Computed values

1. Mg2Cu4S3Te3 in P3m1, No. 156: PET-OMat-S (machine-learned potential) bulk elastic modulus 55 GPa
2. Ag2CuSn in Pmm2, No. 25: PET-MAD-S 1.6 (machine-learned potential) bulk elastic modulus 91 GPa
3. LiTl2Bi3Se6 in C2/m, No. 12: PET-OMat-S (machine-learned potential) bulk elastic modulus 34 GPa
4. Sc4InGaN6 in Pm, No. 6: MACE-MPA-0 (machine-learned potential) bulk elastic modulus 185 GPa
5. NiAgCu2 in P4/mmm, No. 123: MACE-MPA-0 (machine-learned potential) bulk elastic modulus 129 GPa
6. GaBi in F-43m, No. 216, on the lattice of GaSb: PBEsol bulk elastic modulus 67 GPa
7. TiTa in Cmmm, No. 65: PBEsol bulk elastic modulus 159 GPa
8. Ga3NP2 in P3m1, No. 156: PET-OMat-S (machine-learned potential) bulk elastic modulus 87 GPa
9. Co3Pd in C2/m, No. 12: EAM (force field) bulk elastic modulus 175 GPa
10. CsCl-type ThBi: PET-OMat-S (machine-learned potential) bulk elastic modulus 74 GPa
11. Pt3CuAl4 in R3: MACE-MPA-0 (machine-learned potential) bulk elastic modulus 173 GPa
12. cuprite Cu2O: PBEsol bulk elastic modulus 131 GPa; vs lab value: bulk modulus 105.7 GPa (Cu2O type, 293 K, adiabatic, Hill average from single-crystal elastic constants, ultrasonic pulse)
13. Ba2GaTaO6 in P4/mmm, No. 123: PET-OMAD-S (machine-learned potential) bulk elastic modulus 153 GPa
14. Al4PSb3 in Pmm2, No. 25: PET-OMAD-S (machine-learned potential) bulk elastic modulus 56 GPa
15. NbMo2 in P-3m1: PET-OMat-S (machine-learned potential) bulk elastic modulus 226 GPa
16. Na3ClI2 in P-3m1: LDA bulk elastic modulus 25 GPa
17. MgGeO3 in R32, No. 155: SevenNet-0+D3(BJ) (machine-learned potential) bulk elastic modulus 173 GPa; vs lab value: MgGeO3 (R-3): bulk modulus 180 GPa (single crystal, high-pressure single-crystal X-ray diffraction)
18. TiCo in Pm-3m, No. 221: r2SCAN (remark: not the ground state) bulk elastic modulus 161 GPa; vs lab value: bulk modulus 154 GPa
19. cubic CsHgCl3 in Pm-3m: PBE+D3 bulk elastic modulus 33 GPa
20. SiSn in Imm2, No. 44: PBEsol bulk elastic modulus 60 GPa
21. In2GaAlO6 in Cm, No. 8: MACE-MPA-0+D3(BJ) (machine-learned potential) bulk elastic modulus 153 GPa
22. alpha-MgCl2: r2SCAN+D3(BJ)-ATM bulk elastic modulus 23 GPa
23. cubic ZrN: PBEsol bulk elastic modulus 271 GPa; vs lab value: bulk modulus 248 GPa
24. HfTiN2 in P4/mmm: LDA bulk elastic modulus 308 GPa
25. chalcopyrite CdSnAs2 in I-42d: PBEsol bulk elastic modulus 55 GPa
26. Si7Ge in P-43m: r2SCAN bulk elastic modulus 95 GPa
27. In2AlSbAs2 in Imm2, No. 44, on the lattice of In2GaSbAs2: PBEsol bulk elastic modulus 56 GPa
28. Cd2MnSiO6 in Fm-3m: MACE-MPA-0 (machine-learned potential) (remark: not the ground state) bulk elastic modulus 169 GPa
29. wurtzite GaSb in P63mc, No. 186, on the lattice of AlSb: PET-OMat-S (machine-learned potential) bulk elastic modulus 42 GPa; vs lab value: GaSb (6-coordinate): bulk modulus 58.8 GPa (high-pressure phase)
30. In3Ga2N5 in Cm, No. 8: GFN1-xTB (tight binding) bulk elastic modulus 85 GPa
31. Cs2RbTaS8 in I-42m, No. 121: LDA bulk elastic modulus 24 GPa
32. B20 CoSi in P213, No. 198: r2SCAN bulk elastic modulus 246 GPa; vs lab value: bulk modulus 207 GPa